Simulation summary

At the MACE-MPA-0 (machine-learned potential) level, tetragonal PbGe3Se3Te (P4/mmm) shows an elastic constant C44 of 14.90 GPa, a Poisson's ratio (Hill average) of 0.273, a longitudinal speed of sound in a polycrystal of 3.716 km/s, a transverse speed of sound in a polycrystal of 2.077 km/s and an elastic Debye temperature of 232.3 K.
According to PET-OMat-S+D3(BJ) (machine-learned potential), rhombohedral Bi2Te2Se (R-3m) ((0001) biaxial strain, ε = -2%) has a volume of 31.3 Å³/atom.
At the SCAN level, tetragonal W2V3C5 (I-4m2) (remark: doubtful: it includes the strain energy of another functional's geometry) shows a formation energy of 0.24 eV/atom.
According to r2SCAN, rhombohedral CoFe (R-3m) (starting from the CuPt-type structure) (remark: doubtful: it includes the strain energy of another functional's geometry) has an energy relative to the R-3m structure of -12.59 meV/atom.
According to r2SCAN+rVV10, trigonal GeBi4Te7 (P-3m1) has a volume of 33.5 Å³/atom.
According to PET-OMat-S+D3(BJ) (machine-learned potential), double perovskite Ba2ScNbO6 (Fm-3m) ((001) biaxial strain, ε∥ = +1.6%, ε⊥ = 0) has an energy relative to the unstrained cell of 7.791 meV/atom and a mean in-plane stress, positive in tension of 5.256 GPa.
According to PBEsol, hexagonal Na2Te (P63/mmc) has a theoretical smallest direct gap of 0.976 eV.
At the PBE+D3(BJ) level, LuAsSe2Te2 (P-6m2) (on the lattice of ScAsSe2Te2) shows a mean distance to the nearest neighbour of 2.817 Å and a mean distance from the Lu site to its 6 nearest neighbours of 2.744 Å.
At the PBE level, LuGa3 (Pm-3m) (+3% uniaxial strain along [111]) shows a lowest optical phonon at the zone centre (negative if imaginary) of 84.45 cm⁻¹.
According to PBE, tetragonal Ru2Si5 (P4/mmm) (fixed Fe2Si5 cell) has a density of states within about 0.4 eV of the Fermi level of 0.260 states/eV per atom.
According to PBEsol, orthorhombic FeNbO4 (Cmmm) ((001) biaxial strain, ε = -1%) (remark: not the ground state) has a net magnetic moment of 0.82 μB/atom.
According to rev-vdW-DF2, hexagonal AlN (P63/mmc) (remark: without LO-TO splitting) has a highest zone-center phonon frequency of 864 cm-1. In experiments on AlN (F-43m), the highest zone-centre phonon is 646 cm⁻¹ (film, infrared spectroscopic ellipsometry).
At the PBEsol level, orthorhombic AuAlGe2O6 (Pmm2) (at 5 GPa) shows a volume of 10.6 Å³/atom.
According to PET-OMAD-S (machine-learned potential), rhombohedral TiCu (R-3m) has a volume of 13.8 Å³/atom. Experimentally, TiCu (P4/mmm) has a volume of 14.08 Å³/atom (diffraction).
At the PBE level, ScGaN2 (R-3m) (+1% biaxial strain in the (0001) plane) shows a static dielectric constant of 58.8.
According to PBEsol, tetragonal Hf2ZrTi2N5 (I4/mmm) ((001) biaxial strain, ε = +1.5%) has a volume of 11.0 Å³/atom.
At the r2SCANh level, 2H-GaS shows a theoretical band gap of 2.36 eV. Experimentally, GaS (P63/mmc) has a band gap of 2.53 eV.
At the LDA level, tetragonal ordered Sc0.5In0.5N (P4/mmm) shows a lowest optical phonon at the zone centre (negative if imaginary) of 148.2 cm⁻¹.
At the PBEsol level, rhombohedral Li2VNbO6 (R3) (fixed Li2TaNbO6 cell) shows a hole mass (harmonic mean over directions) of 2.394 m_e.
According to PBEsol, tetragonal Mn2AgAl (P4/mmm) (FM spin arrangement) has a theoretical band gap of 0.00 eV.
At the MACE-MPA-0 (machine-learned potential) level, orthorhombic ordered Sn0.5Si0.5O2 (C2221) ((001) biaxial strain, ε = +2%) shows an energy relative to the unstrained cell of 1.648 meV/atom and a mean in-plane stress, positive in tension of 0.730 GPa.
At the PBEsol level, tetragonal TiNiSi2 (P4/mmm) shows a lattice constant a of 3.773 Å, a lattice constant c of 3.494 Å, a density of 5.433 g/cm³ and a mean distance to the nearest neighbour of 2.571 Å.
At the revPBE level, CdTiH3F3 (Pmmm) (-1.2% uniaxial strain along [010]) shows a net magnetic moment of 0.05 μB/atom.
At the SevenNet-l3i5 (machine-learned potential) level, hexagonal Au2In (P63/mmc) (remark: without LO-TO splitting) shows a highest zone-center phonon frequency of 135 cm-1.
According to RPBE, rhombohedral KRbPt2O3 (R-3m) (remark: doubtful: the gap is so narrow that the bands may be crossed or inverted) has a theoretical smallest direct gap of 0.115 eV.
According to PBE+D3(BJ), hexagonal GaBNAs (P-6m2) has a density of 4.195 g/cm³, a mean distance to the nearest neighbour of 1.901 Å, a lattice constant a of 3.292 Å, a lattice constant c of 7.147 Å and a mean distance from the Ga site to its 3 nearest neighbours of 1.901 Å.
At the PBEsol level, trigonal ordered Hg0.25Zn0.75Se (P3m1) shows a formation energy of -0.52 eV/atom.
According to PBE, monoclinic In2YAlN4 (Cm) has a mean distance from the Y site to its 4 nearest neighbours of 2.221 Å.
According to PBEsol, SrHgAsBr (Pmm2) (remark: without LO-TO splitting) has a highest zone-center phonon frequency of 216 cm-1.
According to LDA, orthorhombic Mg2PtO4 (Imma) (uniaxial strain ∥ [001]: -2.25%) has a hole mass (harmonic mean over directions) of 1.548 m_e, an energy relative to the unstrained cell of 1.733 meV/atom and a uniaxial stress, positive in tension of -2.037 GPa.
According to r2SCAN, antiperovskite Sr3SnO (Pm-3m) (uniaxial strain ∥ [110]: -3%) has a lowest optical phonon at the zone centre (negative if imaginary) of 76.79 cm⁻¹.
According to PBEsol, trigonal ordered GaP0.5As0.5 (P3m1) has a lowest optical phonon at the zone centre (negative if imaginary) of 64.85 cm⁻¹.